crystal	space group	system	functional	remark	result	lab value
CsCaBr3	P63/mmc, No. 194	-	DFT-r2SCAN	without LO-TO splitting	highest optical phonon frequency at Γ 282 cm-1	-
BaGeO3	Amm2	-	DFT-PBEsol	-	mass density 6.149 g/cm³; avg. NN distance rNN 1.964 Å; lattice parameter a 3.435 Å; cell length b 6.279 Å; mean Ge-site bond distance (CN = 4) 1.811 Å	BaGeO3 (hexagonal): density 4.73 g/cm³
BaPbTi2O6	Pmm2	+3% biaxial strain in the (001) plane	SCAN	-	calculated E_gap 2.15 eV	-
ordered Sr0.5Ca0.5NbO3	Fm-3m, No. 225	-	DFT-PBEsol	-	ν_VRH 0.321; polycrystalline longitudinal sound velocity 7.450 km/s; transverse elastic wave velocity in the polycrystal 3.824 km/s; Debye temperature (elastic) 545.0 K	-
YScTa2Ga4As4	C222, No. 21	uniaxially strained by +2% along [100], zero transverse strain	PW91	-	calculated E_gap 0.00 eV	-
tetragonal SrTiO3	I4/mcm, No. 140	+1% [001] uniaxial strain	HSE06+D3(BJ)-ATM	-	calculated minimum direct energy gap 3.488 eV	unstrained SrTiO3 (perovskite, I4/mcm): band gap 3.26 eV (single crystal, 3 K, optical absorption)
BaCaLuAsO6	P4/nmm, No. 129	-	MACE-MPA-0 (machine-learned potential)	-	maximum zone-centre phonon frequency ω_max of the modelled cell 769.6 cm-1; energy difference ΔE with respect to the F-43m ordered configuration -13.29 meV per atom	-
ScGa2AlO6	Cm, No. 8	biaxially strained by +4.5% in the (001) plane	HSEsol	-	calculated minimum direct energy gap 4.491 eV	-
HgZnS2	P3m1	-0.5% biaxial strain in the (10-10) plane	DFT-PBEsol	-	E(ε) − E(0) 0.430 meV per atom; avg. in-plane stress (+ = tension) -0.519 GPa	-
Sr2ZrVO6	P4/mmm, No. 123	biaxially strained by +4.5% in the (001) plane	LAK	-	DOS(EF) 0.381 states/eV per atom; spin polarization near the Fermi level 100 %; maximum local spin moment 1.071 μ_B	-
BiSbTe3	Cm, No. 8	-	PET-OMat-S+D3(BJ) (machine-learned potential)	-	bulk modulus B 36 GPa	-
CdS2V2O10	Fddd, No. 70	-	PBE+U	-	atomic volume 12.2 Å³/atom	-
MnFe2	Fmmm, No. 69	-	MEAM (force field)	-	lowest q = 0 optical phonon frequency ν_opt (minus sign if imaginary) 102.1 cm-1	-
Sb2S3	C2/m	-3% biaxial strain in the (001) plane	r2SCAN+D3(BJ)	-	lowest q = 0 optical phonon frequency ν_opt (minus sign if imaginary) 41.05 cm-1	-
BaGd	Pm-3m	-	DFT (LDA)	-	⟨vF⟩ 1.374 10⁵ m/s; maximum local spin moment 6.831 μ_B	-
Ta2NbWO8	C2/m, No. 12	+2.4% equibiaxial strain in (001), other strain components zero	DFT-PBE	-	avg. NN distance rNN 2.056 Å; shortest Nb–neighbor distance in the first coordination shell 2.080 Å; longest Nb bond length in the first coordination shell 2.135 Å	-